Calculated properties

PBE0@PBE gives InGa3Al2P6 (P-4m2) (-2% biaxial strain in the (110) plane) a computed smallest direct gap of 2.585 eV.
rev-vdW-DF2 gives ZnSnO2 (P4mm) (at 1.5 GPa) a lattice constant a of 3.867 Å, a lattice constant c of 4.314 Å, a density of 5.562 g/cm³, a mean distance to the nearest neighbour of 2.068 Å, a shortest distance from Zn to its first shell of neighbours of 2.014 Å and a longest distance from Zn to its first shell of neighbours of 2.014 Å.
PBEsol gives Sr2ZrSnO6 (P4/mmm) a density of 5.837 g/cm³, a mean distance to the nearest neighbour of 2.202 Å, a lattice constant a of 4.102 Å, a lattice constant c of 8.135 Å and a mean distance from the Sn site to its 6 nearest neighbours of 2.038 Å.
AM05 gives diruthenium phosphide (Ru2P) (Pnma) (+0.5% biaxial strain in the (001) plane) a density of states within about 0.4 eV of the Fermi level of 0.915 states/eV per atom.
PBEsol gives Hg2PH (R3m) (on the lattice of Hg2PF) a mean distance to the nearest neighbour of 2.163 Å and a mean distance from the H site to its 4 nearest neighbours of 2.401 Å.
MACE-MPA-0 (machine-learned potential) predicts that Hf3MoC4 (Pm-3m) (remark: without LO-TO splitting) has a top optical phonon of 599 cm⁻¹.
HSE06@PBE gives Na4H3F (Pm-3m) (-1% uniaxial strain along [110]) a computed band gap of 4.95 eV.
Stillinger-Weber (force field) predicts that Zn2HgTe3 (Imm2) has a volume of 30.1 Å³ per atom.
MACE-MPA-0 (machine-learned potential) predicts that GaAl3P3As (R3m) (+2.4% uniaxial strain along [0001]) has a volume of 21.6 Å³ per atom.
LDA predicts that TiPdSi2 (Pmn21) (+3% uniaxial strain along [100]) has a density of states within about 0.2 eV of the Fermi level of 0.460 states/eV per atom.
PBE+U predicts that SrEu2As4 (Fdd2) has an energy of formation of -0.97 eV per atom.
LDA predicts that NbW2MoSi8 (P2/m) (+1.5% biaxial strain in the (010) plane) (remark: doubtful) has an energy relative to the unstrained cell of 7.877 meV/atom.
In the lab, TiH2 (Fm-3m) at ambient pressure shows a band gap of 0 eV (metallic, no gap). PBE gives delta-titanium hydride (Fm-3m) (at 3 GPa) a computed band gap of 0.00 eV.
PBE+U gives LaAgVO4 (P4/nmm) an energy of formation of -2.48 eV per atom.
SCAN gives HZO (HfZrO4) (R-3m) (at 6 GPa) a computed smallest direct gap of 4.193 eV.
Measurements on MgO (magnesia, Fm-3m) find a density of 3.58 g/cm³. PBEsol gives magnesium oxide (MgO) (F-43m) a density of 2.801 g/cm³, a mean distance to the nearest neighbour of 1.980 Å, a lattice constant a of 4.572 Å and a shortest distance from Mg to another atom of 1.980 Å.